compound & space group & case & functional & remark & calculated energy gap [eV] & expt. \\
\hline
orthorhombic TiGaSi & No. 63 & +1.2% biaxial strain in the (001) plane & r2SCAN meta-GGA & - & 0.00 & - \\
hexagonal Hf$_2$ZnN & No. 194 & at 4.5 GPa & DFT-LDA & - & 0.00 & - \\
tetragonal SrNa$_2$SiTe$_4$ & No. 121 & - & HSE06 hybrid DFT & - & 1.85 & - \\
tetragonal NbNi$_2$Si$_2$ & No. 139 & on the lattice of ZrNi2Si2 & DFT (PBEsol) & - & 0.00 & - \\
orthorhombic tin selenide & No. 62 & - & DD-r2SCANH & - & 1.16 & band gap = 0.86 eV (orthorhombic Pnma layered, 300 K, earlier reports) \\
monoclinic AlPS$_2$Se$_2$ & No. 5 & - & vdW-DF-C09 & - & 1.76 & - \\
cubic Ba$_2$CrNbO$_6$ & No. 225 & - & MS1 & not the ground state & 1.95 & - \\
tetragonal K$_2$SeI$_4$ & No. 139 & +3.38% shear strain between [001] and [110] & HSE06 hybrid DFT & - & 2.17 & - \\
monoclinic TaTiGeSi$_3$ & No. 5 & - & HSE06 hybrid DFT & - & 0.00 & - \\
TaNbCo2Si2 & P-4m2 & - & DD-r2SCANH+SOC & doubtful: the step to a band edge, which was taken from another method's bands, may not hold here & 1.37 & - \\
CaMg5N2Bi2 & I4/mmm & - & sX-LDA & - & 0.44 & - \\
Sc2Ir & I4/mmm & - & optPBE-vdW & - & 0.00 & - \\
orthorhombic BaMg$_2$SeS$_2$ & No. 71 & - & evGW@r2SCAN & - & 3.58 & - \\
chalcopyrite copper indium sulfide & No. 122 & - & HSE06 hybrid DFT & - & 1.25 & band gap = 1.5 eV (chalcopyrite, 298 K) \\
tetragonal CdZrZn & No. 129 & - & DFT-LDA & - & 0.00 & - \\
Y2GaSi2 & C2/m & - & DFT-LDA & - & 0.00 & - \\
CuAlBi & P63mc & - & HSE06 hybrid DFT & - & 0.00 & - \\
Sr2ZnMoO6 & I4/m & - & HSE12 & - & 4.23 & band gap = 2.7 eV (powder, diffuse reflectance) \\
monoclinic ordered Sc$_{0.25}$In$_{0.25}$Al$_{0.5}$N & No. 12 & - & evGW@r2SCAN & - & 3.76 & - \\
cubic HfRh$_2$Zn & No. 225 & on the lattice of HfAu2Zn & HISS & - & 0.00 & - \\
Mn8SeTe7 & P3m1 & on the lattice of Zn8SeTe7 & HSE06 hybrid DFT & - & 1.10 & - \\
Mo2IrZn & P4/mmm & on the lattice of Fe2IrZn & HSE06 hybrid DFT & - & 0.00 & - \\
Cd5Sn3Se8 & R-3m & -1.5% biaxial strain in the (0001) plane & HSE06 hybrid DFT & - & 0.00 & - \\
monoclinic ordered Cd$_{0.5}$Hg$_{0.25}$Zn$_{0.25}$Se & No. 8 & - & HSE06 hybrid DFT & - & 1.10 & - \\
cadmium tin phosphide chalcopyrite & - & +4.5% shear strain between [001] and [100] & DD-RSH-CAM & - & 0.97 & unstrained CdSnP2 (chalcopyrite, I-42d): band gap = 1.17 eV (298 K, direct) \\
monoclinic Ga$_2$PbTe$_4$ & No. 12 & - & HSE12s & doubtful & 0.32 & - \\
orthorhombic cesium lead bromide & No. 62 & +1.6% uniaxial strain along [001] & r2SCAN meta-GGA & - & 3.31 & - \\
FeIr7 & Fm-3m & at 15 GPa & r2SCAN meta-GGA & not the ground state & 0.00 & - \\
CaRhAlSi2 & I-4m2 & - & DFT-LDA & - & 0.00 & - \\
monoclinic MgGaInSe$_2$Te$_2$ & No. 5 & - & HISS & - & 2.26 & - \\
In3NPAs & P3m1 & at 4 GPa & HSEsol & - & 0.00 & - \\
tetragonal LaYH$_4$ & No. 129 & 2 + 2 superlattice & r2SCAN+SOC & - & 0.00 & - \\